Simulation summary

crystal, space group, method, remark, net magnetic moment μ [μB per atom], measured
MnSb2O6 (manganese antimonate), P321, r2SCAN+U, the magnetic order is undecided, 0.19, "saturation moment per atom 0.5444 μB (trigonal chiral layered, powder, in a saturating field, 2.4 K, pulsed-field magnetisation)"
La2Cu2In, P4/mbm, r2SCAN, -, 0.00, -
La3HgO2, P4mm, r2SCAN, the magnetic order is undecided, 0.13, -
Bi2Zr4O11, C2/c, r2SCAN, -, 0.00, -
Co16Si15As, Fm-3m, r2SCAN, -, 0.45, -
In5Pb, Cmmm, r2SCAN, -, 0.00, -
GdMgPt, P-62m, r2SCAN, -, 2.52, net moment 2.41 μB/atom
BaInP, Pnma, r2SCAN, -, 0.00, -